PBE predicts that a sheet of WSSe (R3m) (1 layer) (remark: doubtful: it includes the strain energy of another functional's geometry) has a ΔEf of -0.69 eV atom⁻¹.
SevenNet-l3i5 (machine-learned potential) gives CdInAlO4 (R3m) a ΔEf of -1.88 eV atom⁻¹.
PBEsol gives ordered Si0.5Sn0.25Ge0.25 (P31m) a ΔEf of 0.08 eV atom⁻¹.
PBEsol gives K2AgSb (Cmcm) (remark: doubtful: it includes the strain energy of another functional's geometry) a ΔEf of -0.37 eV atom⁻¹.
MACE-MPA-0 (machine-learned potential) predicts that WAs2 (C2/m) has a ΔEf of -0.08 eV atom⁻¹.
PBE gives Ta3CN2 (Ama2) a ΔEf of -0.90 eV atom⁻¹.
PBEsol predicts that ordered InSb0.25As0.75 (Cm) (remark: doubtful: it includes the strain energy of another functional's geometry) has a ΔEf of -0.16 eV atom⁻¹.
LDA gives CrMoN2 (P3m1) (remark: doubtful: it includes the strain energy of another functional's geometry) a ΔEf of -0.84 eV atom⁻¹.
r2SCAN+rVV10 predicts that a nanosheet of In2Ga2Se3Te (Pm) (1 layer) (remark: doubtful: it includes the strain energy of another functional's geometry) has a ΔEf of -0.52 eV atom⁻¹.
LDA predicts that rocksalt PbSe (Fm-3m) (remark: doubtful: it includes the strain energy of another functional's geometry) has a ΔEf of -0.50 eV atom⁻¹. In the lab, it shows a formation enthalpy of -102.9 kJ/mol (298 K).
PBE gives InGa4As2P3 (P1) (remark: doubtful: it includes the strain energy of another functional's geometry) a ΔEf of -0.34 eV atom⁻¹.
MACE-MPA-0 (machine-learned potential) gives FePt2Ni (P4/mmm) a ΔEf of -0.18 eV atom⁻¹.
SevenNet-0 (machine-learned potential) gives PtS2 (Pnnm) (remark: doubtful: it relaxed to a cell whose proportions differ from the given one's by over 8%) a ΔEf of -0.25 eV atom⁻¹. As measured, PtS2 (P-3m1) has a formation enthalpy of -26 kcal/mol, or -0.376 eV/atom (298 K).
PBEsol gives RuIr (R-3m) (remark: doubtful: it includes the strain energy of another functional's geometry) a ΔEf of 0.01 eV atom⁻¹.
revTPSS gives ordered Ta0.5Nb0.5P2 (Cm) (remark: doubtful: it includes the strain energy of another functional's geometry) a ΔEf of -0.74 eV atom⁻¹.
PBE gives lautite (CuAsS) a ΔEf of -0.18 eV atom⁻¹. When it is measured, the formation enthalpy is -64.3 kJ/mol (at 298 K, by electromotive force measurements).
PBE+D3(BJ) gives Zn3S2Se (P3m1) (remark: doubtful: it includes the strain energy of another functional's geometry) a ΔEf of -0.78 eV atom⁻¹.
PBE+D3 predicts that a sheet of BiSbTe3 (R3m) (1 layer) has a ΔEf of -0.11 eV atom⁻¹.
PBE gives a nanosheet of ordered Hf0.75Zr0.25Se2 a ΔEf of -1.35 eV atom⁻¹.
PET-OMat-S (machine-learned potential) predicts that Fe6Co4NiPd (I4/mmm) has a ΔEf of -0.01 eV atom⁻¹.
PBE+D3(BJ) predicts that a sheet of MoSeTe (R3m) (1 layer) has a ΔEf of -0.33 eV atom⁻¹.
PBE gives Pb6S5Se (P2/m) a ΔEf of -0.56 eV atom⁻¹.
PET-OMAD-S+D3(BJ) (machine-learned potential) predicts that ordered In0.2Al0.8P (R3m) has a ΔEf of -0.42 eV atom⁻¹.
PBEsol gives CuIn4 (Ccce) a ΔEf of 0.01 eV atom⁻¹.
LDA predicts that Sr2TiSnO6 (P4mm) has a ΔEf of -3.04 eV atom⁻¹.
PET-OMAD-S (machine-learned potential) gives CuAgIn2Se4 (I-4) a ΔEf of -0.38 eV atom⁻¹.
SevenNet-0 (machine-learned potential) predicts that ordered Cd0.5Hg0.5S (Pmn21) has a ΔEf of -0.38 eV atom⁻¹.
WC gives a nanosheet of ordered Hf0.5Zr0.5Se2 (C2/m) (1 layer) (remark: doubtful: it includes the strain energy of another functional's geometry) a ΔEf of -1.33 eV atom⁻¹.
vdW-DF-C09 predicts that a nanosheet of Ge2Al2S5 (P-3m1) (1 layer) has a ΔEf of -0.86 eV atom⁻¹.
PBE+D3(BJ) predicts that Ga2TeSe (R3m) has a ΔEf of -0.42 eV atom⁻¹.
PBE+D3(BJ) predicts that tuite (Ca3P2O8) has a ΔEf of -2.98 eV atom⁻¹. When Ca3P2O8 (β (low-temperature form), R3c) is measured, the formation enthalpy is -984.9 kcal/mol (298 K).
rSCAN gives ordered Si0.75Ge0.25O2 (P3m1) (remark: doubtful: it includes the strain energy of another functional's geometry) a ΔEf of -2.67 eV atom⁻¹.